Calculated properties

| Crystal | Symmetry | Theory | Atomic volume [Å³/atom] | observed |
|---|---|---|---|---|
| AlB2-type ThNi2 | - | LDA | 17.1 | volume = 17.34 Å³/atom (diffraction) |
| SrPbSn2O6 | P4/mmm | MACE-MPA-0 (machine-learned potential) | 13.9 | - |